Computed values

We ran r2SCAN meta-GGA on Cr2NbC2 [Cmcm] and found that its maximum local moment m_max is 2.22 μB, its saturation magnetic polarisation J_s is 0.00 T, its abs(P(E_F)) is 0.00 % and its ferromagnetic stabilization energy relative to the lowest competing magnetic order is -161 meV per magnetic atom. We ran r2SCAN+rVV10 on ZnAg2Sb [P21/c] and found that its ρ is 8.08 g cm⁻³, its E_hull (compound itself excluded from the hull) is 81 meV/atom, its cohesive energy E_c is 2.66 eV per atom and its D(E_F) is 0.20 per eV per atom. We ran r2SCAN meta-GGA on ReTaB [P-62m] and found that its average volume per atom is 12.5 Å³ per atom. When a WThN3(121) slab [Pnma] is calculated with r2SCAN meta-GGA, the specific surface energy is 1.61 J m-2. When CaMn3Ge [C2] is calculated with r2SCAN meta-GGA, the heat of formation is -0.13 eV per atom. When AgCdGaTe3 [Cm] is calculated with r2SCAN+rVV10, the heat of formation is -0.35 eV per atom. We ran r2SCAN+rVV10 on LaTlTe2 [Fm-3m] and found that its average volume per atom is 31.5 Å³ per atom. We ran r2SCAN+rVV10 on a GaInGe2Te(011) slab [Imma] and found that its specific surface energy is 0.74 J m-2. We ran r2SCAN meta-GGA on Pd4Mn3Te4 [P-43m] and found that its heat of formation is -0.45 eV per atom. We ran r2SCAN meta-GGA on VRhInO6 [P42nm] and found that its ρ is 6.16 g cm⁻³, its E_hull (compound itself excluded from the hull) is 166 meV/atom, its cohesive energy E_c is 4.96 eV per atom and its D(E_F) is 0.15 per eV per atom. When Sn5ZnSr [R3m] is calculated with r2SCAN meta-GGA, the average volume per atom is 31.7 Å³ per atom. When Nb3BeO6 [Cmc21] is calculated with r2SCAN meta-GGA, the magnetization M is 0.00 μB per atom. We ran r2SCAN meta-GGA on WTi2CoN5 [P1] and found that its calculated band-gap energy is 0.41 eV. As measured, Fe2MnO4 (spinel, Fd-3m) has an ordered moment of 4.6 μB (for Mn, 4.2 K, tetrahedral A-site average, about 81% Mn, rest Fe, neutron diffraction) and a saturation magnetisation of 0.515 T (290 K). When Fe2MnO4 [Pc] is calculated with r2SCAN+U, the maximum local moment m_max is 4.04 μB, the saturation magnetic polarisation J_s is 0.00 T and the ferromagnetic stabilization energy relative to the lowest competing magnetic order is -268 meV per magnetic atom. When Na4Ni5O10 [P-1] is calculated with HSE06 hybrid DFT, the average volume per atom is 10.1 Å³ per atom. We ran r2SCAN meta-GGA on Pd2Ni [P4/mmm] and found that its average volume per atom is 13.6 Å³ per atom. We ran the RPA on a reaction (on r2SCAN's orbitals) on CrSi2-type NbGe2 (reaction: uptake_N2) and found that its RPA energy release (−ΔE) for the N2 uptake reaction is 2.61 eV per molecule. We ran r2SCAN meta-GGA on Cu2Y [Imma] and found that its heat of formation is -0.25 eV per atom. We ran r2SCAN+rVV10 on AlYAs2 [P3m1] and found that its calculated band-gap energy is 0.00 eV. When WNiBe [Pnma] is calculated with r2SCAN meta-GGA, the shear modulus μ is 155 GPa and the Young's modulus is 387 GPa. When OsCa3LiO6 [R-3c] (double counting: following, kelvin: 600) is calculated with r2SCAN+DMFT at 600 K, paramagnetic, the largest PM-state long-lived site magnetic moment along one axis calculated with DMFT is 2.32 μB. When MoWBeZnN4 [R3m] is calculated with r2SCAN meta-GGA, the bulk modulus K is 279 GPa. When Hf3GeC2 [P63/mmc] is calculated with r2SCAN meta-GGA, the shear modulus μ is 130 GPa and the Young's modulus is 316 GPa. We ran r2SCAN meta-GGA on NbLi3O3 [Pmn21] and found that its heat of formation is -2.28 eV per atom. We ran r2SCAN+U on Ti2GeTc3O12 [I41md] and found that its max. AM spin splitting is 0.50 eV, its average altermagnetic (AM) splitting of opposite-spin bands is 0.127 eV and its altermagnetic (AM) stabilisation energy ΔE = min(E_non-AM) − min(E_AM) is 19.3 meV per magnetic atom. Measurements on CaSiN2 (Pbca) find an optical gap of 4.5 eV (at an unstated temperature, by diffuse reflectance). We ran HSE06 hybrid DFT on CaSiN2 [I-42d] and found that its calculated minimum direct band gap is 5.58 eV. We ran PET-MAD, harmonic, on a structure that the potential relaxed and DFT didn't on Pd2Ca2O5 [P21/c] and found that its lowest zone-center optical phonon frequency (MLIP, imaginary shown as negative) is 90 cm-1, its ω_max(Γ) (MLIP, no LO-TO splitting) is 598 cm-1, its MLIP-predicted frequency of the softest cell-doubling mode (negative for an unstable mode) is 50 cm-1, its most negative phonon frequency (MLIP, 0 if no imaginary modes) is 0 cm-1, its maximum phonon frequency (machine-learning potential) is 608 cm-1 and its first moment of the normalised phonon DOS from a machine-learned potential is 338 cm-1. When YAuTeS [P3m1] is calculated with r2SCAN+rVV10, the average volume per atom is 26.7 Å³ per atom. When ScHf2N [C2/m] is calculated with r2SCAN meta-GGA, the heat of formation is -1.08 eV per atom. As measured, CuFe2O4 (inverse spinel, Fd-3m) has a Curie temperature of 728 K (ferrimagnetic ordering temperature). When tetragonal CuFe2O4 [I41/amd] (transition: Curie) is calculated with HSE06 fit to orders, Monte Carlo, the Curie temperature from HSE06 energy mapping is 123 K. Measurements on Ni2Hf3Si3 (Cmcm) find a volume of 15.35 Å³/atom (diffraction). When Ni2Hf3Si3 [Cmcm] is calculated with r2SCAN meta-GGA, the average volume per atom is 15.1 Å³ per atom. When SrB2O3F2 [P31m] (no spin) is calculated with r2SCAN+rVV10, the ρ is 4.19 g cm⁻³ and the cohesive energy E_c is 6.35 eV per atom.